Eu3Ga8 (Immm): calculated and measured properties

Volume
- calculated, DFT (r2SCAN): 21.92 Å³/atom
- calculated, DFT-PBE: 22.34 Å³/atom
- measured: 22.65 Å³/atom (diffraction)
- measured: 22.66 Å³/atom (diffraction)